{"compound": "V₂S", "space_group": "P4/nmm, No. 129", "method": "rVV10", "minimum optical phonon frequency ω_min at the Γ point (imaginary modes negative) [cm-1]": 74.51}
{"compound": "InSiS₃", "space_group": "P3̄1m, No. 162", "system": "(0001)-plane biaxial strain: +0.5%", "method": "HSE06+D3", "strain component in the direction normal to (0001) [%]": -0.066}
{"compound": "rubidium hexachlorostannate", "space_group": "R3̄, No. 148", "method": "PBEsol", "average volume per atom [Å³/atom]": 28.7, "experimental value": "Rb2SnCl6 (Fm-3m): volume 28.94 Å³/atom (diffraction)"}
{"compound": "BiTlMgCl₆", "space_group": "P312, No. 149", "system": "(112̄0)-plane biaxial strain: -1.2%", "method": "HSE06", "average volume per atom [Å³/atom]": 31.7}
{"compound": "SiGe₃", "space_group": "R3m, No. 160", "method": "PBEsol", "minimum optical phonon frequency ω_min at the Γ point (imaginary modes negative) [cm-1]": 53.30}
{"compound": "Ir₃Co", "space_group": "P4/mmm, No. 123", "method": "MACE-MPA-0 (machine-learned potential)", "average volume per atom [Å³/atom]": 13.7}
{"compound": "PdMo₈", "space_group": "I4/mmm, No. 139", "system": "lattice parameters set to Nb₈Pd values", "method": "SG4", "near-Fermi-level density of states (DOS, window half-width ≈ 0.2 eV) [states/eV per atom]": 1.041}
{"compound": "Na₃K₂H₅", "space_group": "C2/m, No. 12", "method": "PBEsol", "remark": "without LO-TO splitting", "highest Γ-point phonon frequency [cm-1]": 911}